Ba6Ge25 [P4132] by HSE06+D3 => unit-cell edge length a 14.360 Å; vs measured: a = 14.563 Å (298 K, XRD)
monoclinic ZrO2 [P21/c] by r2SCAN0 => unit-cell edge length a 5.132 Å, length of lattice vector b 5.195 Å, unit-cell parameter c 5.300 Å, ∠(a, c) 99.33 °; vs measured: a = 5.147, b = 5.204, c = 5.313 Å (X-ray powder diffraction, on the paper's own axes)
tetragonal PtS by BEEF-vdW => unit-cell edge length a 3.543 Å, unit-cell parameter c 6.164 Å; vs measured: a = 3.469, c = 6.109 Å (tetragonal, B17)
Fe2(SeO3)3 [P63/m] by PBE+D3 (remark: D3 may have made this false) => unit-cell edge length a 7.904 Å, unit-cell parameter c 7.422 Å; vs measured: a = 7.872, c = 7.326 Å (single crystal, single-crystal X-ray diffraction)
A15 Nb3Ge by OFR2 => unit-cell edge length a 5.127 Å; vs measured: a = 5.158 Å (A15, neutron irradiated to 2.1e19 n/cm2, disordered, X-ray diffraction)
SnGeS3 [P21/c] by OFR2 => unit-cell edge length a 7.343 Å, length of lattice vector b 10.191 Å, unit-cell parameter c 6.821 Å, ∠(a, c) 105.14 °; vs measured: b = 10.22, c = 6.873 Å (on the paper's own axes)
K2SiO3 [P21/c] by rev-vdW-DF2 => unit-cell edge length a 6.271 Å, length of lattice vector b 12.773 Å, unit-cell parameter c 15.749 Å, ∠(a, c) 107.39 °
olivine LiNiPO4 by rev-vdW-DF2 => unit-cell edge length a 10.017 Å, length of lattice vector b 5.858 Å, unit-cell parameter c 4.688 Å; vs measured: a = 10.032, b = 5.852, c = 4.678 Å (olivine, powder XRD, on the paper's own axes)
L21 Ni2TaAl by vdW-DF-cx => unit-cell edge length a 5.931 Å; vs measured: a = 5.949 Å (Cu2MnAl type)
PrRu4P12 [Im-3] by r2SCANh => unit-cell edge length a 8.052 Å; vs measured: a = 8.052 Å (filled skutterudite)
Cs2CdGe3S8 [P212121] by r2SCAN+D4 => unit-cell edge length a 7.454 Å, length of lattice vector b 12.565 Å, unit-cell parameter c 17.155 Å; vs measured: a = 7.419, b = 12.51, c = 17.084 Å (293 K, diffraction, on the paper's own axes)
Nd2Zr2O7 [Fd-3m] by revPBE => unit-cell edge length a 10.824 Å; vs measured: a = 10.691 Å (cubic pyrochlore, 300 K, powder XRD)
zinc-blende BP by LAK => unit-cell edge length a 4.557 Å; vs measured: a = 4.538 Å (zinc blende, single crystal, 100 K, single-crystal XRD)
zinc-blende CuCl by DFT-r2SCAN => unit-cell edge length a 5.351 Å; vs measured: a = 5.41 Å (cF8)
K2Mn(SO4)2·2H2O [P-1] by vdW-DF-cx => unit-cell edge length a 6.542 Å, length of lattice vector b 7.308 Å, unit-cell parameter c 10.707 Å, α 72.79 °, ∠(a, c) 74.17 °, unit cell angle ∠(a, b) 70.14 °
NdTe2 [P4/nmm] by HSEsol => unit-cell edge length a 4.436 Å, unit-cell parameter c 9.036 Å; vs measured: a = 4.413, c = 9.026 Å (diffraction)
Rb3Nb2AsSe11 [Cc] by B3LYP => unit-cell edge length a 15.762 Å, length of lattice vector b 14.258 Å, unit-cell parameter c 10.501 Å, ∠(a, c) 98.35 °
monoclinic WO3 [P21/c] by DFT-r2SCAN => unit-cell edge length a 7.351 Å, length of lattice vector b 7.567 Å, unit-cell parameter c 10.626 Å, ∠(a, c) 133.14 °; vs measured: a = 7.297, b = 7.528, c = 7.68 Å (monoclinic, powder, P21/n setting, XRD Rietveld refinement, on the paper's own axes)
KB6 [Pm-3m] by B3LYP => unit-cell edge length a 4.220 Å; vs measured: a = 4.233 Å (cubic)
rock-salt CaTe [Fm-3m] by vdW-DF-cx => unit-cell edge length a 6.317 Å; vs measured: a = 6.345 Å (rocksalt)
BaY2CuO5 [Pnma] by r2SCANh => unit-cell edge length a 12.137 Å, length of lattice vector b 5.649 Å, unit-cell parameter c 7.140 Å; vs measured: a = 12.175, b = 5.659, c = 7.129 Å (293 K, diffraction, on the paper's own axes)
monoclinic ZnWO4 by RPBE (remark: it relaxed far from the starting structure) => unit-cell edge length a 4.920 Å, length of lattice vector b 7.512 Å, unit-cell parameter c 4.860 Å, ∠(a, c) 95.91 °; vs measured: a = 4.68, b = 5.712, c = 4.933 Å (wolframite, powder x-ray diffraction, on the paper's own axes)
Rb4Ge(P2Se6)2 [Pca21] by optB86b-vdW => unit-cell edge length a 14.156 Å, length of lattice vector b 7.228 Å, unit-cell parameter c 24.282 Å; vs measured: a = 14.188, b = 7.357, c = 24.291 Å (293 K, diffraction, on the paper's own axes)
Sr2CdGe2OS6 [P-421m] by PBE+D3 => unit-cell edge length a 9.617 Å, unit-cell parameter c 6.180 Å; vs measured: a = 9.592 Å (tetragonal)